{"compound": "B1 lead sulfide", "method": "DFT (PBE)", "high-frequency dielectric constant": 15.8, "measured": "electronic permittivity 17.2 (cubic)"}
{"compound": "Fe2Ge3", "space_group": "#116", "method": "revPBE", "atomic volume [Å^3/atom]": 14.1}
{"compound": "cotunnite-type strontium hydride", "space_group": "#62", "method": "revPBE+D3", "E_form [eV/atom]": -0.61, "measured": "formation enthalpy -180.3 kJ/mol, or -0.6229 eV/atom (298 K)"}
{"compound": "ceria (CeO2)", "space_group": "Fm-3m", "method": "HSE06+D3", "calculated direct gap E_g^dir [eV]": 3.87, "measured": "smallest direct gap 3.37 eV (fluorite, powder, diffuse reflectance)"}
{"compound": "cobalt orthosilicate", "space_group": "#62", "method": "revPBE", "calculated band gap [eV]": 0.27}
{"compound": "B2 AgMg", "method": "PBE0", "length of lattice vector a [Å]": 3.329, "measured": "a = 3.32 Å (B2)"}
{"compound": "LaNiO2", "space_group": "#123", "method": "r2SCAN+U", "E_form [eV/atom]": -2.44}
{"compound": "antifluorite rubidium sulfide", "space_group": "#225", "method": "DFT (r2SCAN)", "length of lattice vector a [Å]": 7.772, "measured": "a = 7.65 Å"}
{"compound": "cubic Hf3N4", "space_group": "I-43d", "method": "DFT (LDA)", "atomic volume [Å^3/atom]": 10.2, "measured": "volume 10.75 Å³/atom (diffraction)"}
{"compound": "perite BiClO2Pb", "method": "revTPSS", "length of lattice vector a [Å]": 5.651, "b lattice parameter [Å]": 12.349, "c [Å]": 5.601, "measured": "a = 5.627, b = 12.425, c = 5.575 Å (diffraction, on the paper's own axes)"}
{"compound": "Ag5S4Sb", "space_group": "#36", "system": "on the r2SCAN structure", "method": "hybrid DFT (HSE06)", "calculated direct gap E_g^dir [eV]": 1.56, "measured": "band gap 1.6 eV (stephanite)"}
{"compound": "α-manganese(II,III) oxide", "method": "B3LYP", "remark": "without LO-TO splitting", "top zone-centre optical mode [cm⁻¹]": 658, "measured": "highest zone-centre phonon 660 cm⁻¹ (tetragonal spinel, single crystal, 300 K, Raman scattering)"}
{"compound": "FeGeH6O6", "space_group": "#1", "method": "revTPSS", "E_form [eV/atom]": -1.03}
{"compound": "rock-salt manganese(II) oxide", "method": "revPBE+D3", "remark": "D3 may have made this false", "length of lattice vector a [Å]": 4.457, "measured": "a = 4.43 Å (cubic)"}
{"compound": "cubic iron disulfide", "method": "DFT (r2SCAN)", "cohesive energy (E_c) [eV/atom]": 4.03, "measured": "cohesive energy 1152.1 kJ/mol, or 3.9802 eV per atom (298 K)"}
{"compound": "PrH2", "space_group": "Fm-3m", "method": "PBE0", "E_form [eV/atom]": -0.73, "measured": "formation enthalpy -200 kJ/mol (single crystal, 298 K)"}
{"compound": "Cd4As2I3", "space_group": "Pa-3", "method": "rev-vdW-DF2", "atomic volume [Å^3/atom]": 31.2, "measured": "volume 30.46 Å³/atom (diffraction)"}
{"compound": "Ga3Nb5", "space_group": "#140", "method": "DFT (PBE)", "atomic volume [Å^3/atom]": 17.0, "measured": "volume 16.78 Å³/atom (diffraction)"}
{"compound": "Zn4Si2O7(OH)2·H2O", "space_group": "#44", "method": "rev-vdW-DF2", "length of lattice vector a [Å]": 8.467, "b lattice parameter [Å]": 10.785, "c [Å]": 5.118, "measured": "a = 8.367, b = 10.73, c = 5.115 Å (diffraction, on the paper's own axes)"}
{"compound": "RbTiO(PO4)", "space_group": "Pna21", "method": "optB86b-vdW", "K_0 [GPa]": 86}
{"compound": "europium oxysulfate", "space_group": "#15", "method": "PBE+D3", "magnetic moment [Bohr magnetons per atom]": 1.33}
{"compound": "ilmenite (iron(II) titanate)", "method": "DFT (PBE)", "E_form [eV/atom]": -2.20, "measured": "formation enthalpy -1246.4 kJ/mol (298 K)"}
{"compound": "HfMo2", "space_group": "Fd-3m", "method": "MS2", "magnetic moment [Bohr magnetons per atom]": 0.00}
{"compound": "Ca2N", "space_group": "R-3m", "method": "vdW-DF2", "E_form [eV/atom]": -0.94}